Calculated properties

CaGa₃Al [I4mm, #107] | PBEsol | V/N 19.9 Å³ per atom
BaHBrCl [Pm, #6], at 2 GPa | r2SCAN | V/N 25.6 Å³ per atom
K₂Na₂TiTe₄ [C222, #21], -2% (100) biaxial strain | MACE-MPA-0+D3(BJ) (machine-learned potential) | V/N 35.9 Å³ per atom
Ba₂FeAgO₆ [Fm-3m, #225] | HSE06 (remark: not the ground state) | V/N 13.0 Å³ per atom
L12 TiNi₃ [Pm-3m, #221] | HSE12s | V/N 11.2 Å³ per atom [experiment: TiNi3 (P63/mmc): volume = 11.67 Å³/atom (diffraction)]
Y₃Au₂Ga [P4/mmm, #123] | LDA | V/N 21.6 Å³ per atom
DyPtSi₃ [I4mm, #107] | r2SCAN | V/N 17.4 Å³ per atom
YScLu₄Ta₂O₁₄ [C2/m, #12] | SevenNet-l3i5 (machine-learned potential) | V/N 12.7 Å³ per atom
InGaAlN₃ [P3m1, #156], -3% (11-20) biaxial strain | SCAN+rVV10 | V/N 11.8 Å³ per atom
ordered Sn₀.₁₂₅Si₀.₈₇₅ [P-4m2, #115], -1.2% (001) biaxial strain | PBEsol | V/N 21.3 Å³ per atom
TeBiI [P3m1, #156] | r²SCAN+rVV10 | V/N 38.6 Å³ per atom
beta-Ti₃Au | MS-PBEl | V/N 16.5 Å³ per atom [experiment: volume = 16.54 Å³/atom (diffraction)]